DFT results

Q: What does PET-OMat-S+D3(BJ) (machine-learned potential) give for Ga$_2$TeSe in P3m1?
A: The average volume per atom is 27.0 Å3/atom.

Q: What does PET-OMat-S (machine-learned potential) give for Hf2GaSi in Pmn21?
A: The average volume per atom is 18.0 Å3/atom.

Task: estimate the PET-MAD-S 1.6 (machine-learned potential) result for Mg$_6$Zn$_5$In in Imm2.
Answer: average volume per atom 19.2 Å3/atom

Task: estimate the PBEsol result for B2 Co2 Ni1 Pt1 in No. 42.
Answer: average volume per atom 9.4 Å3/atom

Q: What does PBEsol give for Au$_4$Pb$_2$As$_3$Sb in Cm?
A: The average volume per atom is 25.6 Å3/atom.

Task: estimate the SevenNet-l3i5+D3(BJ) (machine-learned potential) result for In$_3$Al$_2$GaS$_2$Se$_4$ in Cm.
Answer: average volume per atom 26.0 Å3/atom

Q: What does PET-OMAD-S (machine-learned potential) give for ruthenium in Cmcm?
A: The average volume per atom is 13.3 Å3/atom.
When Ru (P63/mmc) is measured, the volume is 13.55 Å³/atom (diffraction).

Task: estimate the PET-OMAD-S (machine-learned potential) result for In$_4$SbAs$_3$ in P-43m.
Answer: average volume per atom 29.8 Å3/atom

Q: What does r2SCAN give for ZrInN2 in P4/mmm?
A: The average volume per atom is 12.6 Å3/atom.

Q: What does SCAN give for Ca2MgNi3H9 in P-3m1?
A: The average volume per atom is 8.1 Å3/atom.

Q: What does SevenNet-0 (machine-learned potential) give for AlGe$_2$TaO$_8$ in I-4m2?
A: The average volume per atom is 10.8 Å3/atom.

Task: estimate the PBEsol result for Sc$_3$AlIn$_2$N$_6$ in C2/m.
Answer: average volume per atom 11.1 Å3/atom

Q: What does PET-OMAD-S (machine-learned potential) give for molybdenum diarsenide in C2/m?
A: The average volume per atom is 16.5 Å3/atom.
When MoAs2 (C2) is measured, the volume is 16.77 Å³/atom (diffraction).

Task: estimate the PBEsol+U result for AgBiCr$_2$O$_8$ in I-4.
Answer: average volume per atom 12.4 Å3/atom
When it is measured, the volume is 12.94 Å³/atom (diffraction).

Q: What does r2SCAN give for Pb2SSe in P4/mmm?
A: The average volume per atom is 28.1 Å3/atom.

Task: estimate the PET-MAD-S 1.6 (machine-learned potential) result for silver subfluoride (Ag2F) in P-3m1.
Answer: average volume per atom 14.8 Å3/atom
Measurements on it find a volume of 14.56 Å³/atom (diffraction).